Simulation summary

Within SevenNet-0 (machine-learned potential), wurtzite InAs (P63mc) (+2% (0001) biaxial strain) is found to have a V/N of 30.3 Å^3/atom. In the lab, unstrained InAs (F-43m) shows a volume of 27.79 Å³/atom (diffraction).
Within PBE+D3(BJ), WHfSSe3 (P3m1) is found to have a V/N of 21.1 Å^3/atom.
Within PBE, Cs2PdC2 (P-3m1) is found to have a V/N of 30.3 Å^3/atom. In experiments on Cs2PdC2 (P-3m1), the volume is 29.02 Å³/atom (diffraction).
Within GFN1-xTB (tight binding), TiSi5C6 (P3m1) is found to have a V/N of 11.3 Å^3/atom.
Within PBEsol, Zn3Te2S (Cmc21) is found to have a V/N of 24.7 Å^3/atom.
Within PBE, geikielite (MgTiO3) (-1% (0001) biaxial strain) is found to have a V/N of 10.4 Å^3/atom. Experiment gives unstrained MgTiO3 (R-3) a volume of 10.25 Å³/atom (diffraction).
Mo2CoS4 (C2/m) (+1.5% (001) biaxial strain) was studied in PBEsol, where its V/N equals 14.8 Å^3/atom. In experiments on unstrained Mo2CoS4 (C2/m), the volume is 15.82 Å³/atom (diffraction).
Within CHGNet 0.3.0 (machine-learned potential), FeB2 (P6/mmm) (under uniaxial strain of +2.4% in the [0001] direction) is found to have a V/N of 7.4 Å^3/atom. Experiment gives unstrained FeB2 (P6/mmm) a volume of 8.12 Å³/atom (diffraction).
hexagonal close-packed Ru (-0.8% (10-10) biaxial strain) was studied in PW91, where its V/N equals 13.7 Å^3/atom. Measurements on unstrained Ru (P63/mmc) find a volume of 13.57 Å³/atom (diffraction).
wurtzite ZnO (P63mc) was studied in PW91, where its V/N equals 12.3 Å^3/atom. Measurements on it find a volume of 11.80 Å³/atom (diffraction).
WMoN2 (P3m1) was studied in PET-OMat-S (machine-learned potential), where its V/N equals 10.2 Å^3/atom.
Within GFN1-xTB (tight binding), SiC (P3m1) is found to have a V/N of 11.8 Å^3/atom. In experiments on SiC (R3m), the volume is 10.35 Å³/atom (diffraction).
Ga4Al3As7 (Cm) (Cm ordering, 43% unlike pairs) was studied in GFN1-xTB (tight binding), where its V/N equals 23.0 Å^3/atom.
Within EAM (force field), CoCuAl2 (P4/mmm) (at 5 gigapascals) is found to have a V/N of 12.8 Å^3/atom.
Within PBE+D3(BJ), ScB7N8 (Pmm2) is found to have a V/N of 9.7 Å^3/atom.
Within SevenNet-0 (machine-learned potential), Ga5AlPAs5 (P3m1) (under uniaxial strain of +1.5% in the [1-100] direction) is found to have a V/N of 23.4 Å^3/atom.
WMo3C4 (P63/mmc) (+1.2% (0001) biaxial strain) was studied in PET-OMAD-S (machine-learned potential), where its V/N equals 10.5 Å^3/atom.
Within PBE, Hf2Ge (I4/mcm) (+1% (001) biaxial strain) is found to have a V/N of 19.8 Å^3/atom.
Within PBE+U, Ba4Fe3F14 (P-62m) is found to have a V/N of 16.3 Å^3/atom.
HfTa2 (Fd-3m) was studied in r2SCAN, where its V/N equals 19.8 Å^3/atom.
Heusler LuCu2In (Fm-3m) (at 15 gigapascals) was studied in r2SCAN, where its V/N equals 15.3 Å^3/atom. As measured, LuCu2In (Fm-3m) at ambient pressure has a volume of 17.24 Å³/atom (diffraction).
Ni4SiGe (P-6m2) was studied in MACE-MPA-0 (machine-learned potential), where its V/N equals 11.4 Å^3/atom.
Mg2Zn2STe3 (Pm) was studied in PBEsol, where its V/N equals 27.9 Å^3/atom.
Within PET-OMAD-S (machine-learned potential), InAlO3 (Cm) (+0.8% (010) biaxial strain) is found to have a V/N of 11.3 Å^3/atom.